First-principles data

Q: What does LDA give for alpha-Sn?
A: The volume is 33.7 Å³/atom.
When it is measured, the volume is 34.19 Å³/atom (diffraction).

Q: What does LDA give for GeSSe [P3m1]?
A: The volume is 20.0 Å³/atom.

Q: What does PBE give for PdNi₂ [Immm] ([001] axis strained uniaxially by +0.75%)?
A: The volume is 12.5 Å³/atom.

Q: What does PBE give for 4H-SrMnO3 [P63/mmc] (-1.5% biaxial strain in the (0001) plane) (remark: not the ground state)?
A: The volume is 11.8 Å³/atom.
As measured, unstrained SrMnO3 (P63/mmc) has a volume of 11.64 Å³/atom (diffraction).

Q: What does r2SCAN give for SbTiNbO₆ [P1̄] (biaxially strained by +1% in the (001) plane)?
A: The volume is 12.5 Å³/atom.

Q: What does LDA give for Ni3Ag3Sn2 [P-4m2] (-1% biaxial strain in the (110) plane)?
A: The volume is 14.7 Å³/atom.

Task: estimate the PBE result for Mg₂InPO₂ [I4/mmm].
Answer: volume 15.2 Å³/atom

Q: What does LDA give for Y₂Zn₃Sb₄ [P4̄3m] (at 1 GPa)?
A: The volume is 30.0 Å³/atom.